Simulation summary

Ba2O(O2) [P63/mmc] was studied in DFT-r2SCAN, where its volume per atom equals 20 Å3/atom. Within r2SCAN+rVV10, PrZrCl7 [C2/m] is found to have a volume per atom of 28 Å3/atom. CuAuGa2Al2 [P4mm] was studied in DFT-r2SCAN, where its volume per atom equals 17 Å3/atom. bismuth orthoniobate [Cc] was studied in DFT-r2SCAN, where its volume per atom equals 18 Å3/atom. In the lab, BiNbO4 (P-1) shows a volume of 13.55 Å³/atom (diffraction).